Simulation summary

DFT-r2SCAN predicts that CaIn2 in No. 74 has an absorption of a small sphere in water (400 to 700 nm) of 12 μm²/μm³ and an absorption of a small sphere in water (700 to 1350 nm) of 4.5 μm²/μm³.
DFT-r2SCAN gives ScPdPtAl in No. 216 a bulk modulus of 158 GPa.
DFT-r2SCAN gives Sc3Zr3MnTe2 in P-62m a mean Bader basin volume (Sc) of 12.8 Å³, a mean Bader basin volume (Zr) of 21.5 Å³, a mean Bader basin volume (Mn) of 27.0 Å³ and a mean Bader basin volume (Te) of 32.6 Å³.
r2SCAN shifted to the HSE06 gap predicts that KCrP2O5S2 in No. 5 has a refractive index at 589 nm (at 35° from c) of 1.73, a refractive index at 589 nm (along b) of 1.75 and a refractive index at 589 nm (at 45° from a) of 1.87.
r2SCAN shifted to the HSE06 gap predicts that CsRh2F7 in C2/c has a refractive index at 589 nm (at 44° from c) of 1.81, a refractive index at 589 nm (at 17° from a) of 1.82 and a refractive index at 589 nm (along b) of 1.83.
DFT-HSE06 gives CsCuIBr6 in No. 1 a calculated band gap of 2.02 eV.
DFT-r2SCAN gives AgSc(SeO4)2 in No. 12 a bulk over shear modulus of 1.87, a longitudinal sound speed of 3.94 km/s, a transverse sound speed of 2.20 km/s, a mean sound speed of 2.45 km/s, a Debye temperature of 298 K and a minimum lattice thermal conductivity of 0.77 W/(m K).
r2SCAN+U gives Fr2MoF6 in No. 139 a nearest neighbours (Mo–F) of 1.94 Å and a nearest neighbours (Fr–F) of 3.25 Å.
DFT-r2SCAN predicts that CaPd5As2 in No. 71 has an electrons per atom (filled shells, Pd 4d) of 9.2, a band centre from the Fermi level (filled shells, Pd 4d) of -3.11 eV, an electrons per atom (filled shells, As 4s) of 1.6, a band centre from the Fermi level (filled shells, As 4s) of -12.05 eV, an electrons per atom (filled shells, As 4p) of 3.7 and a band centre from the Fermi level (filled shells, As 4p) of -4.53 eV.
r2SCAN+rVV10 predicts that TaTe2Br6 in No. 2 has an elastic constant (C11) of 19.1 GPa, an elastic constant (C12) of 6.9 GPa, an elastic constant (C13) of 11.3 GPa, an elastic constant (C22) of 28.7 GPa, an elastic constant (C23) of 11.3 GPa and an elastic constant (C33) of 18.8 GPa.
r2SCAN+rVV10 predicts that Fr2KLaBr6 in No. 225 has a formation energy of -2.10 eV per atom.
In the lab, YRu4P12 (Im-3) shows a bulk modulus of 183 GPa (powder, high-pressure synchrotron X-ray diffraction). DFT-r2SCAN predicts that YRu4P12 in No. 204 has a shear modulus of 107 GPa, a Young's modulus of 266 GPa, a Poisson ratio of 0.25, a density of 5.50 g/cm³, a hydrostatic bulk modulus of 175 GPa and a universal anisotropy index of 0.01.